Calculated properties

ordered Mg0.5Zn0.5O (space group R3m, No. 160) (+0.5% biaxial strain parallel to (0001)) was studied in GGA-PBE, where its calculated band-gap energy equals 1.61 eV. Experiment gives Mg0.5Zn0.5O (alloy, P63mc) a band gap of 4.5 eV (film).
Within r²SCAN, YReSi (space group P4/nmm, No. 129) is found to have a calculated band-gap energy of 0.00 eV.
Within GGA-PBEsol, Mg2Mn3AlTe8 (space group R-3m) is found to have a calculated band-gap energy of 0.00 eV.
Within GGA-PBE, a 2D slab of CdSn5O6 (with the lattice vectors of MgSn5O6) is found to have a calculated band-gap energy of 1.78 eV.